Computed values

formula  symmetry  case  expt.  method  remark  result
α-quartz SiO2  -  at 16 gigapascals  SiO2 (amorphous): electron mass = 0.5 m_e (film, tunnelling effective mass, thermally grown thin oxide, Fowler-Nordheim tunnelling)  DFT (PBE)  -  mean electron mass 0.46 electron masses
SnSi4C5  P3m1  -0.75% biaxial strain in the (0001) plane  -  GFN1-xTB (tight binding)  -  volume 11.5 Å³ per atom
HfWTi3C5  R3m  +3% uniaxial strain along [0001]  -  DFT (PBEsol)  -  density of states within about 0.2 eV of the Fermi level 0.208 states/eV per atom; energy relative to the unstrained cell 12.81 meV/atom; uniaxial stress, positive in tension 13.42 GPa
monoclinic CdSn5O6  Pm  at 2.5 gigapascals  -  r²SCAN+D3(BJ)  -  density of states within about 0.4 eV of the Fermi level 0.064 states/eV per atom
full-Heusler TaFe2Al  Fm-3m  -  -  DFT (r2SCAN)  -  volume 12.6 Å³ per atom
zircon-type ScPO4  I41/amd  -0.75% uniaxial deformation along [110]  unstrained ScPO4 (I41/amd): volume = 10.50 Å³/atom (diffraction)  PET-MAD-S 1.6 (machine-learned potential)  -  volume 10.5 Å³ per atom
Ba2BiSbO6  R-3  +1.6% biaxial strain in the (10-10) plane, other dimensions held  -  MACE-MPA-0 (machine-learned potential)  without LO-TO splitting  top optical phonon 629 cm⁻¹
orthorhombic SbNbO4  Cmmm  -  SbNbO4 (Pna21): volume = 13.47 Å³/atom (diffraction)  CHGNet 0.3.0 (machine-learned potential)  -  volume 13.9 Å³ per atom
tetragonal CuBS2  I-42d  (001) plane strained biaxially by +0.5%  -  DFT (PBEsol)  doubtful  strain normal to the (001) plane -0.443 %
trigonal La2ScTl9  P-3m1  -  -  DFT (LDA)  -  density of states within about 0.4 eV of the Fermi level 0.534 states/eV per atom
PtCoPd  I4mm  -  -  MACE-MPA-0 (machine-learned potential)  -  shear modulus (Hill average) 87.86 GPa; Young's modulus (Hill average) 231.1 GPa; elastic constant C11 354.1 GPa; elastic constant C12 107.0 GPa; elastic constant C13 167.8 GPa; elastic constant C33 284.7 GPa
trigonal GaAlNP  P3m1  biaxially strained by -3% in the (10-10) plane, cell otherwise fixed  -  DFT (PBEsol)  without LO-TO splitting  top optical phonon 718 cm⁻¹
trigonal InGaAlP3  P3m1  (0001) plane strained biaxially by -1%  -  TASK  -  hole mass (harmonic mean over directions) 0.309 m_e
GeSb2SeTe3  -  sheet, both in-plane lattice constants changed by +2%  -  DFT (PBEsol)  -  theoretical band gap 0.47 eV
PdS2  Pbca  -2.4% biaxial strain in the (001) plane, other dimensions held  -  vdW-DF-C09  doubtful: it relaxed to a cell whose proportions differ from the given one's by over 8%  density of states within about 0.4 eV of the Fermi level 0.307 states/eV per atom; energy relative to the unstrained cell 18.04 meV/atom; mean in-plane stress, positive in tension -7.219 GPa
orthorhombic CaBr2  -  (100) plane strained biaxially by +1.2%  unstrained CaBr2 (Pnnm): volume = 32.74 Å³/atom (diffraction)  DFT (PBEsol)  -  volume 32.3 Å³ per atom